Calculated properties

When L10 TiGa (biaxial ε_∥ = -1.2%, (001) plane) is calculated with PBEsol, the a-axis length is 2.746 Å, the length of lattice vector c is 3.946 Å, the mass per unit volume is 6.561 g/cm^3, the average nearest-neighbor distance ⟨d_NN⟩ is 2.746 Å, the distance from gallium to the closest atom in its first coordination shell is 2.746 Å and the longest Ga–X distance (X = first-shell neighbor) is 2.768 Å.

We ran PBEsol on CaSO4 (F-43m) (at 2 GPa) and found that its a-axis length is 8.359 Å, its mass per unit volume is 1.548 g/cm^3, its average nearest-neighbor distance ⟨d_NN⟩ is 1.587 Å, its distance from calcium to the closest atom in its first coordination shell is 2.144 Å, its longest Ca–X distance (X = first-shell neighbor) is 2.144 Å and its relative volume change is -3.703 %. In the lab, CaSO4 (anhydrite, Cmcm) at ambient pressure shows a density of 2.98 g/cm³ (specific gravity).

When WCoPtNi (Pmmm) (+1.6% biaxial strain in the (001) plane) is calculated with PBEsol, the a-axis length is 3.581 Å, the b is 3.777 Å, the length of lattice vector c is 3.798 Å, the mass per unit volume is 16.05 g/cm^3, the average nearest-neighbor distance ⟨d_NN⟩ is 2.603 Å and the distance from tungsten to the closest atom in its first coordination shell is 2.603 Å.

We ran PBE on Co2HfSi2 (I4/mmm) (at 8 GPa) and found that its a-axis length is 3.686 Å, its length of lattice vector c is 9.528 Å, its mass per unit volume is 9.046 g/cm^3, its average nearest-neighbor distance ⟨d_NN⟩ is 2.344 Å, its distance from hafnium to the closest atom in its first coordination shell is 2.847 Å and its longest Hf–X distance (X = first-shell neighbor) is 3.012 Å.

We ran r2SCAN on L12 Ag3In and found that its a-axis length is 4.188 Å, its mass per unit volume is 9.911 g/cm^3 and its average nearest-neighbor distance ⟨d_NN⟩ is 2.961 Å. Experiment gives it a = 4.144 Å (diffraction).

We ran PBEsol on NiPt (P-6m2) (+3.6% uniaxial deformation along [0001]) and found that its a-axis length is 2.656 Å, its length of lattice vector c is 4.336 Å, its mass per unit volume is 15.91 g/cm^3, its average nearest-neighbor distance ⟨d_NN⟩ is 2.655 Å, its distance from platinum to the closest atom in its first coordination shell is 2.655 Å and its longest Pt–X distance (X = first-shell neighbor) is 2.656 Å.

We ran PBEsol on potassium hexafluorobismuthate (P42/mcm) (at 8 gigapascals) and found that its a-axis length is 5.199 Å, its length of lattice vector c is 8.535 Å, its mass per unit volume is 5.212 g/cm^3, its average nearest-neighbor distance ⟨d_NN⟩ is 2.042 Å, its distance from fluorine to the closest atom in its first coordination shell is 1.987 Å and its longest F–X distance (X = first-shell neighbor) is 2.021 Å.

We ran PBE on SrCaSn2O6 (P4/mmm) and found that its a-axis length is 4.085 Å, its length of lattice vector c is 8.168 Å, its mass per unit volume is 5.619 g/cm^3 and its average nearest-neighbor distance ⟨d_NN⟩ is 2.206 Å.

When Ta2MoReS8 (Cm) is calculated with r²SCAN+D3(BJ), the a-axis length is 12.32 Å, the b is 3.242 Å, the length of lattice vector c is 11.18 Å, the mass per unit volume is 6.776 g/cm^3, the average nearest-neighbor distance ⟨d_NN⟩ is 2.412 Å and the lattice parameter β (conventional cell) is 98.86 °.

We ran PBEsol on wurtzite lithium fluoride (biaxial ε_∥ = +2%, (11-20) plane) and found that its a-axis length is 3.130 Å, its length of lattice vector c is 4.897 Å, its mass per unit volume is 2.116 g/cm^3, its average nearest-neighbor distance ⟨d_NN⟩ is 1.873 Å, its distance from lithium to the closest atom in its first coordination shell is 1.873 Å and its longest Li–X distance (X = first-shell neighbor) is 1.888 Å. In the lab, unstrained LiF (cubic, Fm-3m) shows a density of 2.64 g/cm³ (298 K).

We ran PBEsol on CdMnSe2 (R-3m) (biaxial ε_∥ = +2.4%, (0001) plane) and found that its a-axis length is 3.955 Å, its length of lattice vector c is 18.73 Å, its mass per unit volume is 6.388 g/cm^3, its average nearest-neighbor distance ⟨d_NN⟩ is 2.734 Å, its distance from cadmium to the closest atom in its first coordination shell is 2.834 Å and its longest Cd–X distance (X = first-shell neighbor) is 2.834 Å.

We ran PBEsol on Ag2CuSn (Pmn21) and found that its a-axis length is 4.623 Å, its b is 4.986 Å, its length of lattice vector c is 5.823 Å, its mass per unit volume is 9.849 g/cm^3, its average nearest-neighbor distance ⟨d_NN⟩ is 2.808 Å and its distance from copper to the closest atom in its first coordination shell is 2.826 Å.